Computed values

rev-vdW-DF2 gives BiSF [P63mc] a computed bandgap of 1.67 eV.

PBEsol+D3(BJ) gives akimotoite (MgSiO3) [R-3] a computed bandgap of 6.13 eV. In experiments on MgSiO3 (enstatite, Pbca), the band gap is 8.8 eV (300 K, normal-incidence specular reflectance).

DFT-HSE06 predicts that MgYCuZn intermetallic [F-43m, No. 216] (on the lattice of MgScCuZn) has a computed bandgap of 0.00 eV.

DFT (LDA) gives the tungsten molybdenum silicide W2MoSi [P42/mmc, No. 131] (on the lattice of V2MoSi) a computed bandgap of 0.00 eV.

HISS+SOC predicts that the cadmium zirconium oxide Cd2Zr3O8 [C2/m, No. 12] (-0.8% uniaxial strain along [001]) has a computed bandgap of 5.74 eV.

DFT-PBEsol predicts that A15 Nb3Ir (+0.5% biaxial strain in the (001) plane) has a computed bandgap of 0.00 eV. In the lab, unstrained Nb3Ir (Pm-3n) shows a band gap of 0 eV (a metal, no gap).

BEEF-vdW gives beta-cristobalite SiO2 [I-42d, No. 122] (+1.6% biaxial strain in the (001) plane) a computed bandgap of 5.63 eV. In experiments on unstrained SiO2 (phase not stated), the band gap is 9.0 eV (indirect).

DFT-PBEsol gives Cs2TeI3Cl3 [Fmm2] a computed bandgap of 1.58 eV.

DFT-HSE06 gives Ag2HgGeTe4 [I-42m] (+1% biaxial strain in the (100) plane) a computed bandgap of 0.21 eV.

GAM predicts that Mg6ZrSn intermetallic [Amm2, No. 38] has a computed bandgap of 0.00 eV.

HISS predicts that ordered In0.4Ga0.4Al0.2As [I-4m2, No. 119] has a computed bandgap of 1.56 eV.

TPSSh gives the silver hafnium tungsten oxide Ag2HfWO6 [R-3, No. 148] a computed bandgap of 2.38 eV.

AM05 gives the tantalum titanium indium boride TaTi2InB [P4/mmm, No. 123] a computed bandgap of 0.00 eV.

DFT-PBEsol predicts that InGa4Sb5 [R3m] (at 6 GPa) has a computed bandgap of 0.17 eV.

HISS predicts that the scandium copper silver selenide Sc2CuAgSe4 [Cm, No. 8] (at 1.5 GPa) has a computed bandgap of 2.15 eV.

PBEsol+SOC predicts that Ga2GeTe [I-42d, No. 122] (remark: doubtful: the gap is so narrow that the bands may be crossed or inverted) has a computed bandgap of 0.05 eV.

DFT-r2SCAN gives the potassium calcium bromide KCaBr3 [Cmcm, No. 63] (-2.25% biaxial strain in the (001) plane) a computed bandgap of 5.06 eV.

DFT (LDA) predicts that Ca3In2Al [Cmmm] (on the lattice of Ca3In2Sn) has a computed bandgap of 0.00 eV.

vdW-DF3-opt1 gives W2RuIr intermetallic [I4/mmm, No. 139] a computed bandgap of 0.00 eV.

DFT-HSE06 predicts that AlSiS [R-3m, No. 166] has a computed bandgap of 1.58 eV.

DFT-HSE06 gives LuIn2Ga2N5 [Imm2] a computed bandgap of 1.57 eV.

DFT-HSE06 gives the silver sodium indium bromide Ag2NaInBr4 [P2/m, No. 10] a computed bandgap of 2.34 eV.

SG4 predicts that Ge2BiSbTe5 [Cm] has a computed bandgap of 0.00 eV.

DFT-r2SCAN predicts that Cs2AgBiCl6 double perovskite [Fm-3m] has a computed bandgap of 2.20 eV. In experiments on Cs2AgBiCl6 (Fm-3m), the band gap is 2.77 eV (cubic double perovskite, powder, optical absorption).

AM05 predicts that ordered Mg0.5Zn0.5S0.75Te0.25 [Amm2, No. 38] (at 4 GPa) has a computed bandgap of 1.14 eV.

DFT-HSE06 predicts that In5AlP4As2 [P3m1, No. 156] (+1.6% biaxial strain in the (0001) plane) has a computed bandgap of 1.19 eV.

DFT-HSE06 predicts that FeCuC5N6O [I4mm] (+1.2% biaxial strain in the (001) plane) has a computed bandgap of 4.03 eV.

HSEsol gives ordered MgMo0.5W0.5Se4 [C2, No. 5] a computed bandgap of 0.37 eV.

DFT-PBEsol predicts that ordered Cd0.25Hg0.25Zn0.5Se [P3m1, No. 156] (on the lattice of CdHgZn2S4) has a computed bandgap of 0.41 eV.

HSE12s gives Sc4PdNi2Cu intermetallic [R-3m, No. 166] (+4.5% shear strain between [0001] and [1-100]) a computed bandgap of 0.00 eV.

PBEsol+DMFT gives Fe3PbSi2 [P-6m2] a computed bandgap of 0.00 eV.

SCAN+rVV10 predicts that FrInO2 [I-42d] (-1% uniaxial strain along [100]) has a computed bandgap of 2.19 eV.